DFT (PBEsol) run on L12 YPd3 (Pm-3m) finished: ΔE_f = -0.86 eV/atom [experimental value: formation enthalpy = -316 kJ/mol (direct synthesis calorimetry)]
DFT (PBE) run on fcc Ir (Fm-3m) finished: C44 = 263.7 GPa [experimental value: C44 = 270 GPa (0 K)]
DFT (r2SCAN) run on CN4Ti5 (Immm) finished: average DOS within approximately ±0.2 eV of the Fermi level = 0.375 states/eV per atom
HSE06@PBE run on AgP2SbSe6 (C2) finished: calculated band-gap energy = 1.62 eV
hybrid DFT (HSE06) run on BrPSi (Ima2) finished: calculated band-gap energy = 1.61 eV
DFT (PBEsol) run on ordered Ga0.5Al0.5N (P3m1), +2% biaxial strain in the (11-20) plane finished: static dielectric constant = 9.8
DFT (PBE) run on CZr (P6_3/mmc), at 10 GPa finished: electronic density of states at the Fermi level N(E_F) = 0.147 states/eV per atom
DFT (PBEsol) run on Si2GeO6 (C222), -0.8% biaxial strain in the (001) plane finished: volume per atom = 14.6 Å³ per atom